Computed values

compound	space group	system	expt.	method	result
Co4MnSc	No. 216	-	-	r²SCAN	crystallographic density Dx 7.181 g cm⁻³; average nearest-neighbor distance 2.527 angstrom; length of lattice vector a 6.771 angstrom; avg. distance from Co to its 6 NNs 2.394 angstrom
ZnCd5Te6	R3	-	-	r²SCAN	crystallographic density Dx 5.660 g cm⁻³; average nearest-neighbor distance 2.760 angstrom; length of lattice vector a 7.926 angstrom; c-axis lattice parameter 22.54 angstrom; avg. NN distance at the Zn site (4 neighbors) 2.674 angstrom
ordered Ba0.25Ca0.75PAs	No. 8	-	-	PBEsol	crystallographic density Dx 4.203 g cm⁻³; average nearest-neighbor distance 2.574 angstrom; length of lattice vector a 9.203 angstrom; b 7.393 angstrom; c-axis lattice parameter 8.382 angstrom; conventional-cell β 109.3 °
TiCo2Ge	Fm-3m	-	a = 5.807 Å	r²SCAN	crystallographic density Dx 8.099 g cm⁻³; average nearest-neighbor distance 2.513 angstrom; length of lattice vector a 5.804 angstrom; avg. NN distance at the Ge site (8 neighbors) 2.513 angstrom
ZnHOF	No. 31	-	-	r²SCAN	crystallographic density Dx 4.682 g cm⁻³; average nearest-neighbor distance 1.431 angstrom; length of lattice vector a 3.089 angstrom; b 5.087 angstrom; c-axis lattice parameter 4.577 angstrom; shortest interatomic distance involving Zn 2.031 angstrom
Ta5Cr	P4/mmm	-	-	r²SCAN	crystallographic density Dx 15.62 g cm⁻³; average nearest-neighbor distance 2.771 angstrom; length of lattice vector a 3.210 angstrom; c-axis lattice parameter 9.875 angstrom; avg. NN distance at the Cr site (8 neighbors) 2.711 angstrom
SrPd5	P6/mmm	-	density 9.266 g/cm³ (Cu5Ca type), a = 5.383, c = 4.392 Å (diffraction)	r²SCAN	crystallographic density Dx 9.241 g cm⁻³; average nearest-neighbor distance 2.766 angstrom; length of lattice vector a 5.413 angstrom; c-axis lattice parameter 4.388 angstrom; mean distance between the Pd site and its first-shell neighbors 2.698 angstrom
ordered Cs0.5Na0.5InBr2	No. 10	-	-	r²SCAN	crystallographic density Dx 3.882 g cm⁻³; average nearest-neighbor distance 3.225 angstrom; length of lattice vector a 8.165 angstrom; b 4.735 angstrom; c-axis lattice parameter 8.293 angstrom; conventional-cell β 109.8 °
ordered MgMnSn0.25Si0.5Ge0.25	No. 107	-	-	r²SCAN	crystallographic density Dx 4.338 g cm⁻³; average nearest-neighbor distance 2.622 angstrom; length of lattice vector a 5.745 angstrom; c-axis lattice parameter 13.09 angstrom; avg. distance from Si to its 4 NNs 2.503 angstrom; avg. distance from Sn to its 4 NNs 2.709 angstrom
ScAlPAs	P-4m2	-	-	r²SCAN	crystallographic density Dx 3.027 g cm⁻³; average nearest-neighbor distance 2.470 angstrom; length of lattice vector a 4.042 angstrom; c-axis lattice parameter 11.94 angstrom; avg. NN distance at the Sc site (4 neighbors) 2.589 angstrom
PbS2	No. 166	-	-	rVV10	crystallographic density Dx 6.158 g cm⁻³; average nearest-neighbor distance 2.797 angstrom; length of lattice vector a 4.023 angstrom; c-axis lattice parameter 46.99 angstrom; avg. NN distance at the Pb site (6 neighbors) 2.801 angstrom
BAl3P3As	No. 25	-	-	r²SCAN	crystallographic density Dx 2.875 g cm⁻³; average nearest-neighbor distance 2.272 angstrom; length of lattice vector a 3.711 angstrom; b 3.712 angstrom; c-axis lattice parameter 10.88 angstrom; avg. NN distance at the B site (4 neighbors) 2.142 angstrom
CdLi2SiSeSTe2	No. 8	-	-	r²SCAN	crystallographic density Dx 4.133 g cm⁻³; average nearest-neighbor distance 2.392 angstrom; length of lattice vector a 8.217 angstrom; b 8.611 angstrom; c-axis lattice parameter 7.171 angstrom; conventional-cell β 124.5 °
SbGa3N2As2	No. 156	-	-	r²SCAN	crystallographic density Dx 6.138 g cm⁻³; average nearest-neighbor distance 2.202 angstrom; length of lattice vector a 3.309 angstrom; c-axis lattice parameter 14.52 angstrom; avg. NN distance at the Sb site (4 neighbors) 3.026 angstrom
AlAu8	No. 139	-	-	r²SCAN	crystallographic density Dx 17.19 g cm⁻³; average nearest-neighbor distance 2.831 angstrom; length of lattice vector a 8.681 angstrom; c-axis lattice parameter 4.108 angstrom; avg. NN distance at the Au site (12 neighbors) 2.903 angstrom
RbMgCl3	Pm-3m	+1% biaxial strain in the (110) plane	unstrained RbMgCl3 (6H, P63/mmc): density 2.77 g/cm³ (single crystal)	r²SCAN	crystallographic density Dx 2.823 g cm⁻³; average nearest-neighbor distance 2.713 angstrom; shortest center-to-vertex distance in the Rb coordination polyhedron 3.517 angstrom; distance from rubidium to the furthest atom in its first coordination sphere 3.575 angstrom; relative change in the (110) interplanar spacing -0.629 %
GaAs	P42/mnm	-	GaAs (F-43m): density 5.3161 g/cm³ (298 K, given as specific gravity)	r²SCAN	crystallographic density Dx 5.002 g cm⁻³; average nearest-neighbor distance 2.437 angstrom; length of lattice vector a 6.920 angstrom; c-axis lattice parameter 4.011 angstrom; avg. NN distance at the As site (4 neighbors) 2.459 angstrom
AgCuCdSiSe4	I-4	-	-	r²SCAN	crystallographic density Dx 5.441 g cm⁻³; average nearest-neighbor distance 2.404 angstrom; length of lattice vector a 5.833 angstrom; c-axis lattice parameter 11.27 angstrom; avg. NN distance at the Si site (4 neighbors) 2.301 angstrom
MoSrO4	No. 11	-	MoSrO4 (I41/a): density 4.662 g/cm³ (298 K)	HSE06	crystallographic density Dx 4.381 g cm⁻³; average nearest-neighbor distance 1.868 angstrom; length of lattice vector a 4.346 angstrom; b 5.820 angstrom; c-axis lattice parameter 7.430 angstrom; conventional-cell β 92.84 °
GeAl2O4	Ama2	-	-	r²SCAN	crystallographic density Dx 3.289 g cm⁻³; average nearest-neighbor distance 1.767 angstrom; length of lattice vector a 8.102 angstrom; b 9.572 angstrom; c-axis lattice parameter 4.963 angstrom; avg. distance from Al to its 4 NNs 1.763 angstrom
Be4SiC3N8	No. 5	-	-	r²SCAN	crystallographic density Dx 2.224 g cm⁻³; average nearest-neighbor distance 1.376 angstrom; length of lattice vector a 9.217 angstrom; b 7.357 angstrom; c-axis lattice parameter 5.073 angstrom; conventional-cell β 112.9 °
Pb3GeO	No. 74	-	-	r²SCAN	crystallographic density Dx 9.688 g cm⁻³; average nearest-neighbor distance 2.627 angstrom; length of lattice vector a 7.017 angstrom; b 9.856 angstrom; c-axis lattice parameter 7.041 angstrom; avg. NN distance at the Pb site (2 neighbors) 2.548 angstrom
Cu3K2CsAs2	No. 166	-	-	r²SCAN	crystallographic density Dx 4.407 g cm⁻³; average nearest-neighbor distance 2.777 angstrom; length of lattice vector a 5.856 angstrom; c-axis lattice parameter 20.99 angstrom; avg. distance from K to its 14 NNs 3.534 angstrom; avg. distance from Cs to its 14 NNs 3.827 angstrom
InKCl4	No. 82	-	-	r²SCAN	crystallographic density Dx 2.517 g cm⁻³; average nearest-neighbor distance 2.517 angstrom; length of lattice vector a 8.048 angstrom; avg. NN distance at the K site (4 neighbors) 3.226 angstrom
MgRb2GeO4	No. 82	-	-	r²SCAN	crystallographic density Dx 4.136 g cm⁻³; average nearest-neighbor distance 2.069 angstrom; length of lattice vector a 5.803 angstrom; c-axis lattice parameter 7.914 angstrom; avg. distance from Rb to its 4 NNs 2.907 angstrom
MoNiCuAl	F-43m	-	-	r²SCAN	crystallographic density Dx 7.810 g cm⁻³; average nearest-neighbor distance 2.568 angstrom; length of lattice vector a 5.930 angstrom; avg. NN distance at the Mo site (8 neighbors) 2.568 angstrom
half-Heusler LiInGe	F-43m	-	a = 6.304 Å (MgAgAs type)	r²SCAN	crystallographic density Dx 5.119 g cm⁻³; average nearest-neighbor distance 2.736 angstrom; length of lattice vector a 6.318 angstrom; avg. NN distance at the In site (4 neighbors) 2.736 angstrom
Al4N3As	No. 25	-	-	r²SCAN	crystallographic density Dx 3.692 g cm⁻³; average nearest-neighbor distance 1.973 angstrom; length of lattice vector a 3.238 angstrom; b 6.827 angstrom; c-axis lattice parameter 4.574 angstrom; mean distance between the Al site and its first-shell neighbors 1.933 angstrom
Fr2PIBr4	No. 107	-	-	HSE06	crystallographic density Dx 4.366 g cm⁻³; average nearest-neighbor distance 2.884 angstrom; length of lattice vector a 8.345 angstrom; c-axis lattice parameter 10.09 angstrom; average distance from Br to the nearest atom 2.580 angstrom; average distance from I to the nearest atom 2.479 angstrom
ordered Hf1.5Zr0.5OS	No. 156	-	-	r²SCAN	crystallographic density Dx 10.48 g cm⁻³; average nearest-neighbor distance 2.398 angstrom; length of lattice vector a 3.177 angstrom; c-axis lattice parameter 13.10 angstrom; avg. NN distance at the O site (6 neighbors) 2.349 angstrom
TiHf2C2	No. 166	-	-	PBEsol	crystallographic density Dx 10.49 g cm⁻³; average nearest-neighbor distance 2.205 angstrom; length of lattice vector a 3.192 angstrom; c-axis lattice parameter 23.08 angstrom; avg. NN distance at the Ti site (6 neighbors) 2.222 angstrom
Na2LaBiSeS3	Pm	-	-	r²SCAN	crystallographic density Dx 4.633 g cm⁻³; average nearest-neighbor distance 2.886 angstrom; length of lattice vector a 7.173 angstrom; b 4.176 angstrom; c-axis lattice parameter 7.217 angstrom; conventional-cell β 109.4 °